HfNbTi2O8 (Pmmm) (-1.2% equibiaxial strain in (001)) was studied in optB88-vdW, where its electronic DOS in a window of about ±0.4 eV centered on the Fermi energy equals 0.422 states/eV per atom. RuFe2Ni (P4/mmm) (keeping the RuFe2Pt lattice) was studied in PBE (remark: doubtful: it relaxed to a cell whose proportions differ from the given one's by over 8%), where its magnetization M equals 1.95 μB/atom. Within revTPSS, BiSmCuO4 (I4mm) is found to have an electronic DOS in a window of about ±0.2 eV centered on the Fermi energy of 0.693 states/eV per atom, a DOS spin polarization near EF of 86.09 % and a largest single-site spin moment (m_max) of 4.890 μ_B. 1144-type RbCaFe4As4 was studied in PBE, where its magnetization M equals 0.00 μB/atom. GaInO3 (P6_3/mmc) was studied in LDA, where its formation energy per atom equals -2.03 eV per atom. InSbS4 (Cmmm) (at a pressure of 2 GPa) was studied in PBEsol, where its average volume per atom equals 22.7 Å³/atom. Ru5Pt (P-6m2) (-0.75% equibiaxial strain in (0001)) was studied in r²SCAN, where its average volume per atom equals 13.7 Å³/atom. epsilon-TiH2 (I4/mmm) was studied in PBE, where its formation energy per atom equals -0.51 eV per atom. Experimentally, it has a formation enthalpy of -144 kJ/mol (the most negative of five values that differ by 15%). KAlRu2O6 (Imm2) was studied in LDA, where its calculated VBM–CBM gap equals 0.00 eV. Within PBEsol, PbAl2O4 (Cc) (on the lattice of PbGa2O4) is found to have a nearest-neighbor distance averaged over all atoms of 1.847 Å and an average distance from the Al site to its 4 nearest neighbors of 1.779 Å. LiRuN (P6_3mc) (+2.4% equibiaxial strain in (0001)) was studied in TPSS, where its average volume per atom equals 13.0 Å³/atom. VNbMo2O10 (P4mm) (+1.2% shear strain between [001] and [100]) was studied in CHGNet 0.3.0 (machine-learned potential) (remark: doubtful: it relaxed to a cell whose proportions differ from the given one's by over 8%), where its energy difference ΔE with respect to the unstrained lattice equals 0.130 meV per atom and its shearing stress equals 0.274 GPa. Within r2SCAN+D3(BJ), CuS2 (Pnnm) (remark: doubtful: it includes the strain energy of another functional's geometry) is found to have a formation energy per atom of -0.28 eV per atom. Within GW (G₀W₀@PBE), Li3OCl (Pm-3m) (+0.75% biaxial strain in the (111) plane) is found to have a calculated minimum direct energy gap of 7.155 eV. Within PBEsol, full-Heusler MnNi2Al (uniaxial [001] strain of -3%) is found to have an average volume per atom of 11.6 Å³/atom. Pd2InSb (P2_1) (keeping the Ni2InSb lattice) was studied in r²SCAN, where its electronic DOS in a window of about ±0.2 eV centered on the Fermi energy equals 0.258 states/eV per atom. Within PBE+U, MgYCr3O8 (Cm) is found to have a magnetization M of 0.54 μB/atom. Hf3Zr2O10 (I4/mmm) was studied in rSCAN, where its effective mass of electrons equals 1.05 m₀. Within PET-OMat-S (machine-learned potential), SnCdSSe (Pmm2) is found to have a formation energy per atom of -0.38 eV per atom. CoPt2Ni3Si6 (P4mm) was studied in PBEsol, where its bulk modulus B0 equals 198 GPa. Within mBJ, BaPbZr2O6 (Cm) (-2.25% equibiaxial strain in (100)) is found to have a calculated VBM–CBM gap of 4.32 eV. CuBiSCl2 (Cmcm) (+2% uniaxial strain along [100]) was studied in PBE+D3(BJ), where its average volume per atom equals 21.4 Å³/atom. Experimentally, unstrained CuBiSCl2 (Cmcm) has a volume of 21.81 Å³/atom (diffraction). Within PBE, HfGe2NbO8 (C222) is found to have an average volume per atom of 12.9 Å³/atom. Sc4PdGe8 (Pmm2) (at 5 GPa) was studied in PBEsol, where its average volume per atom equals 16.9 Å³/atom. Within PBEsol, SnWO5 (I4mm) (at a pressure of 5 GPa) is found to have a lattice parameter a of 5.278 Å, a c lattice constant of 8.986 Å, a calculated density of 5.075 g/cc, a nearest-neighbor distance averaged over all atoms of 1.843 Å, a d_min(Sn–first shell) of 1.959 Å and a maximum first-shell bond length around tin of 1.971 Å. Within Stillinger-Weber (force field), CdHgTe2 (Pmc2_1) is found to have an average volume per atom of 33.8 Å³/atom. Within vdW-DF-C09, SbTaS2Se2 (P-6m2) (-1% uniaxial strain along [11-20]) is found to have an electronic DOS in a window of about ±0.2 eV centered on the Fermi energy of 0.598 states/eV per atom. Within PBEsol, Y2O3 (P-4m2) is found to have a GH of 47.84 GPa, a Hill-averaged Young's modulus of 126.3 GPa, a second-order elastic constant C11 of 197.6 GPa, a second-order elastic constant C12 of 109.3 GPa and a second-order elastic constant C13 of 57.80 GPa. In experiments on Y2O3 (Ia-3), the shear modulus is 69.6 GPa (ceramic, 298 K, extrapolated to zero porosity). In experiments on Y2O3 (cubic, Ia-3), the Young's modulus is 173 GPa. Pd2CoNiGe2Si2 (Pm) was studied in PBE, where its average volume per atom equals 14.3 Å³/atom. Ba4Zn2AsPBi2 (Cm) (+3% equibiaxial strain in (001)) was studied in PBE, where its directionally averaged hole effective mass (harmonic mean) equals 0.217 m₀, its energy difference ΔE with respect to the unstrained lattice equals 9.533 meV per atom and its mean biaxial stress (tension positive) equals 1.606 GPa. Within PBE, Na2Ti2Sb2O (I4/mmm) (-1.2% equibiaxial strain in (001)) is found to have an out-of-plane strain ε⊥ for the (001) orientation of 1.312 %. CdHgCl4 (C2/m) was studied in r2SCAN+D3(BJ), where its calculated minimum direct energy gap equals 3.077 eV.